Simulation summary

At the PBEsol level, a neutral Sn vacancy (site 3 of 4) in Si3GeSn2 [P1] (24-atom cell, from the pure elements) (remark: doubtful) shows a formation energy E_f of 1.97 eV.

At the r²SCAN level, the monoclinic Ni-Al compound NiAl5(001) surface [#10] (19.4 Å thick) (remark: doubtful: the cells may differ in a second way, such as a distortion that only some of them made, so their differences needn't come from the stated change) shows a mean NN distance of 2.591 angstrom, a separation of the film's two opposite outermost atomic planes of 17.92 angstrom and a minimum distance between any two atoms of 2.517 angstrom.

At the PBE level, neutral Y on the I site in a sheet of YCI (supercell of 24 atoms) (remark: doubtful) shows an electron work function of 4.40 eV.

At the optB86b-vdW level, Ru4GeB [P4mm] shows a volume per atom of 13.2 Å3/atom.

According to PBE, the orthorhombic strontium magnesium oxide SrMgO2(001) surface [#62] (17.1 Å thick) has an ionization potential of 5.55 eV.

At the PBEsol level, a two-dimensional (2D) nanosheet of AlGa7Te4Se4 (remark: doubtful) shows an E_vac − E_CBM of 3.89 eV.

According to PBE+D3(BJ), a two-dimensional (2D) nanosheet of monoclinic In8Se5S3 [#8] (1-layer-thick film) has a mean NN distance of 2.587 angstrom, a thickness excluding van der Waals radii of 5.486 angstrom, an a of 3.957 angstrom and a cell length b of 13.69 angstrom.

According to PBE, a neutral O interstitial in tetragonal TiGeO4 [#113] (24-atom supercell, referenced to the pure elements) has a formation energy E_f of 1.98 eV.

When undoped AgAlS2 (I-42d) is measured, the band gap is 3.13 eV (single crystal, room-temperature gap). According to PBEsol, Se substituting for S in chalcopyrite AgAlS2 [I-42d] (1 in 16) has a computed width of the largest electronic gap close to E_F of 1.777 eV and a computed E_gap (HOMO-LUMO) of 1.777 eV.

At the GFN1-xTB (tight binding) level, a neutral Mo monovacancy in hexagonal molybdenum tungsten selenide MoWSe4 [#187] (supercell of 24 atoms) shows a computed E_gap (HOMO-LUMO) of 0.000 eV.

At the r²SCAN level, the trigonal indium gallium phosphide InGa3P4(11-20) surface [#156] (4.0 Å thick) (remark: doubtful: it includes the strain energy of another functional's geometry) shows a surface energy of 0.58 J/m².

According to PBE, Cr-site Co in tetragonal copper aluminum chromium sulfide CuAlCr4S8 [#119] (substitution level 1/8) has a ΔE_sub of 1.05 eV.

According to HSE06@PBE, a two-dimensional (2D) nanosheet of monoclinic WMoSeTe3 [#11] (2-layer slab) has an ionization potential of 5.01 eV.

At the r²SCAN+rVV10 level, Te-site Bi in trigonal Mo2S3Te [#156] (substitution level 1/4) (remark: doubtful: it includes the strain energy of another functional's geometry) shows a ΔE_sub of 1.29 eV.

At the r²SCAN+rVV10 level, tetragonal lead magnesium molybdenum oxide Pb2MgMoO6 [#87] shows a formation enthalpy of -2.04 eV per atom.

When InP (phase not stated) is measured, the band gap is 1.35 eV (direct, unstrained). At the PBE level, In-site Zn in tetragonal indium phosphide InP [#119] (doped at 1 in 16, biaxially strained by +2% in the (001) plane) shows a computed width of the largest electronic gap close to E_F of 0.487 eV and a computed E_gap (HOMO-LUMO) of 0.000 eV.